First-principles data

When CaNi₄O₈ in R3̄m is calculated with HSE03, the net magnetic moment μ is 0.15 μB/atom.
We ran DFT (LDA) on HfFe₅ in F4̄3m (at 2.5 GPa) and found that its net magnetic moment μ is 1.42 μB/atom.
When Ba₂CuNiO₄ in C2/m (biaxially strained by -2% in the (001) plane) is calculated with r2SCAN+rVV10, the net magnetic moment μ is 0.12 μB/atom.
We ran DFT-HSE06 on MgMn2Zn4O7 in R3m (on the lattice of MgCd2Zn4O7) and found that its net magnetic moment μ is 0.71 μB/atom.
We ran r2SCAN+rVV10 on CoCuAg8 in Cmmm (remark: not the ground state) and found that its net magnetic moment μ is 0.20 μB/atom.
When MoHf2S6 in R-3 is calculated with DFT-HSE06, the net magnetic moment μ is 0.22 μB/atom.
We ran DFT-r2SCAN on CrW2Ni9 in P-3m1 and found that its net magnetic moment μ is 0.50 μB/atom.
We ran DFT-PBEsol on InNiVBr₆ in P312 (remark: not the ground state) and found that its net magnetic moment μ is 0.44 μB/atom.
We ran optB86b-vdW+SOC on CrCu₃Te₂Se₂ in Cmm2 and found that its net magnetic moment μ is 0.13 μB/atom.
When ScCuCoGa in F-43m (on the lattice of ScIrCoGa) is calculated with LAK, the net magnetic moment μ is 0.42 μB/atom.
We ran r2SCAN+SOC on MnPd₂Pb in Fm3̄m (biaxially strained by +1.2% in the (001) plane) and found that its net magnetic moment μ is 1.12 μB/atom.
We ran DFT (LDA) on Rh₄Ni in C2/m and found that its net magnetic moment μ is 0.11 μB/atom.
We ran r2SCAN+rVV10 on wolframite-type NiMoO₄ in P2/c (biaxially strained by +1% in the (010) plane) (remark: not the ground state) and found that its net magnetic moment μ is 0.33 μB/atom.
We ran MS-PBEl on YMoO3 in Pnma (remark: not the ground state) and found that its net magnetic moment μ is 0.60 μB/atom.
In the lab, unstrained LaFeO3 (orthorhombic perovskite, Pnma) shows a saturation moment per atom of 0.0088 μB (single crystal, in a saturating field, weak ferromagnetic moment of canted antiferromagnet). We ran DFT-HSE06 on rhombohedral LaFeO3 in R-3c (-1% uniaxial strain along [0001]) and found that its net magnetic moment μ is 1.00 μB/atom.
We ran DFT (LDA) on Ag₃PdNi in P2/m and found that its net magnetic moment μ is 0.00 μB/atom.
We ran DFT-HSE06 on AgCr₄NiSe₈ in F4̄3m (remark: doubtful) and found that its net magnetic moment μ is 0.66 μB/atom.
We ran LDA+U on FeGa₂O₄ in P3̄m1 and found that its net magnetic moment μ is 0.58 μB/atom.
When LuCo₄Au in F4̄3m is calculated with r2SCAN+rVV10, the net magnetic moment μ is 1.07 μB/atom.
As measured, unstrained Mn2FeGa (tetragonal Heusler (D0_22-type), I4/mmm) has a saturation moment per atom of 0.1775 μB (5 K, magnetometry). We ran DFT-PBEsol on Mn2FeGa in F-43m (-1% biaxial strain in the (001) plane) (remark: doubtful) and found that its net magnetic moment μ is 0.27 μB/atom.
We ran WC on MnInSn in I4mm and found that its net magnetic moment μ is 1.13 μB/atom.
When BaCo₂Sn₂ in I4/mmm is calculated with DFT-r2SCAN, the net magnetic moment μ is 0.60 μB/atom.
We ran optPBE-vdW on Co₂NiIn₂ in R3m (remark: doubtful: it relaxed to a cell whose proportions differ from the given one's by over 8%) and found that its net magnetic moment μ is 0.56 μB/atom.
When NbCo₅ in Cmmm is calculated with DFT-r2SCAN, the net magnetic moment μ is 1.07 μB/atom.